First-principles data

## MgCdAl4O8 [F-43m, no. 216]
DFT (PBEsol) results
volume per atom: 10.1 A^3/atom

## CsCl-type CsBr [Pm-3m]
optB88-vdW results
volume per atom: 40.3 A^3/atom

## Mg3Cd5Te8 [Amm2, no. 38], Amm2 chemical order, 54% hetero-pairs
DFT (PBE) results
volume per atom: 35.6 A^3/atom

## ZrSSe [Cm, no. 8]
rVV10 results
volume per atom: 24.6 A^3/atom

## CdMnO2 [C2/m], +0.8% uniaxial strain along [100]
DFT (PBE) results
volume per atom: 12.4 A^3/atom

## Pb2HfNbO6 [P4/mmm, no. 123]
DFT-LDA results
volume per atom: 13.2 A^3/atom

## Ti2TaW3 [P3m1, no. 156], biaxially strained by +1.6% in the (0001) plane
rVV10 results
volume per atom: 17.0 A^3/atom

## PdAu [R-3m], -1.2% uniaxial strain along [1-100]
DFT (PBEsol) results
volume per atom: 15.7 A^3/atom

## Zr3NbC4 [R-3m, no. 166]
MACE-MPA-0 (machine-learned potential) results
volume per atom: 12.7 A^3/atom

## WMo3N4 [P-1, no. 2]
r2SCAN meta-GGA results
volume per atom: 10.0 A^3/atom

## brookite titanium(IV) oxide [Pbca, no. 61], biaxially strained by +1.2% in the (001) plane
MACE-MPA-0 (machine-learned potential) results
volume per atom: 11.2 A^3/atom
lab value: unstrained TiO2 (Pbca): volume 10.72 Å³/atom (diffraction)

## Pt4Pd2GeSi2 [Immm, no. 71], uniaxial strain ∥ [010]: +3%
PET-OMat-S (machine-learned potential) results
volume per atom: 16.2 A^3/atom

## rock salt zinc monoselenide
PBEsol+D3(BJ) results
volume per atom: 17.6 A^3/atom
lab value: ZnSe (F-43m): volume 22.76 Å³/atom (diffraction)

## AlN (aluminium nitride) [P-6m2, no. 187], initial space group P-6m2
r2SCAN+rVV10 results
volume per atom: 11.9 A^3/atom
lab value: AlN (P63mc): volume 10.43 Å³/atom (diffraction)

## Ni2GeSi [Pmn21, no. 31], biaxially strained by -1% in the (010) plane
DFT (PBE) results
volume per atom: 12.9 A^3/atom

## LaFe2Si2 [I4/mmm, no. 139]
PET-OMat-S (machine-learned potential) results
volume per atom: 16.3 A^3/atom